Calculated properties

Q: What does r2SCAN meta-GGA give for As1 Ce1 S1 (P4/nmm)?
A: The largest site-resolved magnetic moment is 0.86 Bohr magnetons and the abs((N_↑ − N_↓)/(N_↑ + N_↓)) at E_F is 0.0 %.

Task: estimate the r2SCAN+rVV10 result for Ga1 Se1 Si1 (R-3m).
Answer: mean atomic volume 24.4 Å³ per atom

Q: What does r2SCAN+rVV10 give for Ga1 Ni1 Ta1 (F-43m)?
A: The mean atomic volume is 15.3 Å³ per atom.

Q: What does r2SCAN+U give for cobalt hexafluorozirconate (CoZrF6) (Pmmm)?
A: The largest site-resolved magnetic moment is 2.66 Bohr magnetons, the μ_0M_s is 0.00 T and the energetic preference for ferromagnetism over the lowest-lying alternative ordering is -15 meV per magnetic atom.

Task: estimate the r2SCAN meta-GGA result for Mn3 S2 Se1 (P-62m).
Answer: magnetic moment 0.00 μB per atom

Q: What does r2SCAN meta-GGA give for Y3GaS6 (Cmc21)?
A: The theoretical density is 3.83 g/cm^3, the energy relative to competing phases is -8 meV per atom and the cohesive energy per atom is 5.31 eV atom⁻¹.

Q: What does an optimally tuned hybrid (PBE-based) give for RbKNb2O6 (Cm)?
A: The optimally tuned α_SR is 21.7 % and the Wannier function spread (tuning orbital) is 1.56 Å².

Q: What does HSE06 hybrid DFT give for rubidium tetrabromopalladate (Rb2PdBr4) (P4/mmm)?
A: The calculated E_gap is 2.67 eV.

Q: What does DFT (PBE) give for EuIn2 (P63/mmc)?
A: The ΔE_f is -0.51 eV atom⁻¹.

Q: What does r2SCAN meta-GGA give for K1 Li1 Pt1 (P4/nmm)?
A: The calculated minimum vertical gap between the valence and conduction bands is 1.02 eV.

Task: estimate the a study of an altermagnet's splitting in HSE06 (with r2SCAN+U's k-mesh correction) result for Mg4 Ni2 O8 Pt1 (C2/m) (remark: from a coarse k-mesh).
Answer: HSE06 mean altermagnetic band splitting 0.068 eV

Task: estimate the r2SCAN meta-GGA result for FeCoNi2Be6 (P4/mmm).
Answer: ΔE_f -0.26 eV atom⁻¹

Q: What does r2SCAN+U give for La1 Na1 Ni1 O6 Ru1 (R3) (element: Na)?
A: The average voltage for complete sodium deintercalation is 4.25 V.

As measured, Co1 F4 Li1 (P21/c) has an ordered moment of 3.62 μB (for Co, at 2 K, by neutron diffraction, on a powder).
Task: estimate the r2SCAN meta-GGA result for Co1 F4 Li1 (I41md).
Answer: largest site-resolved magnetic moment 3.03 Bohr magnetons, μ_0M_s 0.00 T and energetic preference for ferromagnetism over the lowest-lying alternative ordering -40 meV per magnetic atom

Task: estimate the r2SCAN meta-GGA result for Cl4 Co1 Cs5 F4 (Pm).
Answer: theoretical density 3.68 g/cm^3, energy relative to competing phases 45 meV per atom and cohesive energy per atom 3.53 eV atom⁻¹

Task: estimate the r2SCAN meta-GGA result for Ir2 Si4 U3 (C2/m).
Answer: calculated E_gap 0.00 eV

Q: What does DFT (PBE) give for L21 ScAg2In?
A: The ΔE_f is -0.32 eV atom⁻¹.

Q: What does r2SCAN meta-GGA give for Ga1 Ir1 Ni1 Zn1 (R-3m)?
A: The mean atomic volume is 12.8 Å³ per atom.

Q: What does r2SCAN meta-GGA give for Ac1 Cd1 Rb1 Te3 (Cmcm)?
A: The magnetic moment is 0.00 μB per atom.

Task: estimate the DFT (PBE) result for sodium triborate (NaB3O5) (Pc).
Answer: magnetic moment 0.00 μB per atom

Q: What does DFT (PBEsol) give for Ir1 O4 Rh1 (P-421m)?
A: The ΔE_f is -0.91 eV atom⁻¹.

When FeF3 (trigonal, R-3c) is measured, the formation enthalpy is -1042 kJ/mol, or -2.7 eV/atom.
Task: estimate the r2SCAN+U result for iron trifluoride (FeF3) (I4/mmm).
Answer: ΔE_f -2.63 eV atom⁻¹

Q: What does r2SCAN meta-GGA give for Bi2 O7 Si2 (P21/c)?
A: The clamped-ion permittivity ε_∞ computed with the r2SCAN functional is 3.87.

Task: estimate the r2SCAN meta-GGA result for double perovskite Ca2FeOsO6.
Answer: largest site-resolved magnetic moment 3.73 Bohr magnetons, μ_0M_s 0.00 T and energetic preference for ferromagnetism over the lowest-lying alternative ordering -148 meV per magnetic atom